DFT results

According to GGA-PBEsol, fluorite-type strontium fluoride ((110)-plane biaxial strain: +1%) (remark: without LO-TO splitting) has a highest optical phonon frequency at Γ of 282 cm-1. As measured, unstrained SrF2 (fluorite, Fm-3m) has a highest zone-centre phonon of 383 cm⁻¹ (300 K).
At the PBE+D3(BJ) level, a sheet of SnS2 (+1.5% biaxial strain in its plane) (remark: without LO-TO splitting) shows a highest optical phonon frequency at Γ of 349 cm-1.
According to SevenNet-0 (machine-learned potential), rhombohedral AlGaScInS6 in #146 (remark: without LO-TO splitting) has a highest optical phonon frequency at Γ of 338 cm-1.
At the SevenNet-0 (machine-learned potential) level, monoclinic Al2ScYN4 in #10 ((001)-plane biaxial strain: -0.5%) (remark: without LO-TO splitting) shows a highest optical phonon frequency at Γ of 730 cm-1.
At the GGA-PBE level, orthorhombic sodium tantalum oxide in #38 (remark: without LO-TO splitting) shows a highest optical phonon frequency at Γ of 580 cm-1.
According to EAM (force field), L10 FeNi in #123 (remark: without LO-TO splitting) has a highest optical phonon frequency at Γ of 511 cm-1.
According to PET-OMat-S (machine-learned potential), tetragonal FeCoN2 in #115 ((001)-plane biaxial strain: +1.6%) (remark: without LO-TO splitting) has a highest optical phonon frequency at Γ of 611 cm-1.
At the DFT-LDA level, a sheet of PbO (+1% biaxial strain in its plane) (remark: without LO-TO splitting) shows a highest optical phonon frequency at Γ of 488 cm-1.
At the PET-OMat-S (machine-learned potential) level, ThPt2Si2 in I4/mmm (remark: without LO-TO splitting) shows a highest optical phonon frequency at Γ of 393 cm-1.
At the PBE+D3(BJ) level, hexagonal indium monosulfide in #186 (remark: without LO-TO splitting) shows a highest optical phonon frequency at Γ of 288 cm-1. When InS (Pnnm) is measured, the highest zone-centre phonon is 317.6 cm⁻¹ (single crystal, 300 K, Raman scattering).
According to DFT-LDA, Al3As2Sb in P3m1 (+1.5% biaxial strain in the (10-10) plane) (remark: without LO-TO splitting) has a highest optical phonon frequency at Γ of 365 cm-1.
According to GGA-PBE, a 2D slab of BiSbSe3 (remark: without LO-TO splitting) has a highest optical phonon frequency at Γ of 194 cm-1.